1. GeSi3O8 (C2), on the lattice of SnSi3O8: HSE06@PBE theoretical lowest direct band-gap energy E_dir 6.702 eV
2. AlTaO4 (No. 88): MS2 (remark: doubtful: it includes the strain energy of another functional's geometry) total-energy difference E − E_P2/c 38.87 meV/atom
3. theta-Al2O3 (C2/m): GW (G₀W₀@PBE) theoretical lowest direct band-gap energy E_dir 7.548 eV [lab value: Al2O3 (sapphire, R-3c): band gap = 8.86 eV (perpendicular orientation)]
4. Sn2GeSiO8 (No. 65): MACE-MPA-0+D3(BJ) (machine-learned potential) (remark: without LO-TO splitting) ω_max(Γ) 801 cm⁻¹
5. cristobalite SiO2 (No. 92): r2SCAN meta-GGA total-energy difference E − E_Ama2 -0.170 meV/atom
6. Zn4TeSe3 (No. 215): PET-OMAD-S (machine-learned potential) K0 58 GPa
7. LiAlC (P63/mmc): DFT (PBEsol) (remark: doubtful) conduction-band effective mass 0.29 m0
8. Ga2SbAs (No. 156): PET-OMat-S (machine-learned potential) ΔHf -0.20 eV per atom
9. A15 Mo3Si (No. 223): DFT (PBE) longitudinal sound velocity vl (polycrystalline) 6.894 km s⁻¹, polycrystalline transverse sound velocity 3.823 km s⁻¹, θD from elastic constants 516.8 K [lab value: Debye temperature = 560 K (polycrystal, calorimetric, low-temperature specific heat)]
10. Sr3Zr3Sn2C2 (P-4m2): TPSS (remark: doubtful: it includes the strain energy of another functional's geometry) ΔHf -0.25 eV per atom
11. alpha-alane (AlH3), -2% [0001] uniaxial strain: DFT (PBEsol) conduction-band effective mass 0.30 m0
12. Ba2AgSb (No. 225): MACE-MPA-0 (machine-learned potential) lowest zone-centre optic mode frequency (negative when imaginary) 58.33 cm⁻¹
13. HgZn5S5Te (No. 156): MACE-MPA-0 (machine-learned potential) mean atomic volume 22.3 Å^3/atom
14. Mg2YVO6 (No. 63): PBE+U net spin moment 0.00 μB per atom
15. InSbSe2Te (No. 160), under biaxial strain of -1% in the (0001) plane: PBE+D3(BJ) (remark: without LO-TO splitting) ω_max(Γ) 191 cm⁻¹
16. SrPbTi2O6 (No. 123), under biaxial strain of +1% in the (001) plane: r2SCAN meta-GGA strain energy 2.463 meV/atom, mean in-plane stress σ∥ (positive = tensile) 3.513 GPa
17. 10H-ZnS, +3% [11-20] uniaxial strain: Stillinger-Weber (force field) mean atomic volume 19.9 Å^3/atom [lab value: unstrained ZnS (10-layer polytype, P63mc): volume = 19.76 Å³/atom (diffraction)]
18. YMoSe3 (P3m1), +0.75% uniaxial strain along [11-20]: PBE+D3(BJ) theoretical band gap 0.00 eV
19. VS2 (No. 205), under biaxial strain of -1% in the (001) plane: revPBE net spin moment 0.51 μB per atom
20. fluorite-type SrCl2: DFT (PBE) volumetric mass density 3.018 g/cc, ⟨dNN⟩ 3.048 angstrom, unit-cell parameter a 7.039 angstrom, average of the 4 shortest interatomic distances from the Cl site 3.048 angstrom [lab value: density = 3.094 g/cm³, a = 6.99 Å (CaF2 type)]
21. Ge3SiO8 (P2), +4.5% shear strain between [001] and [010]: HSE06@PBE theoretical band gap 3.88 eV
22. cubic perovskite CsPbI3: AM05 mean atomic volume 50.7 Å^3/atom [lab value: CsPbI3 (Pnma): volume = 44.39 Å³/atom (293 K, diffraction)]
23. In2AlAs3 (I-4m2): PET-OMAD-S (machine-learned potential) ΔHf -0.26 eV per atom
24. Y2AlN3 (No. 12): r²SCAN+SOC (remark: doubtful) conduction-band effective mass 0.30 m0